1. D022 TiAl3: r2SCAN θD from elastic constants 696.5 K [experimental value: Debye temperature = 681 K (single crystal, 295 K, from elastic constants, ultrasonic velocities)]
2. intermetallic Ta5Au3 (P4/mmm): r2SCAN minimum optical phonon frequency ω_min at the Γ point (imaginary modes negative) 37.13 cm^-1